First-principles data

L12 MgAg3 (Pm-3m), -1.6% biaxial strain in the (001) plane by PBEsol => volume 16.8 Å³/atom [lab value: unstrained MgAg3 (Pm-3m): volume 17.34 Å³/atom (diffraction)]
Mg₃O₄Zn (Pm-3m) by PBEsol => volume 9.4 Å³/atom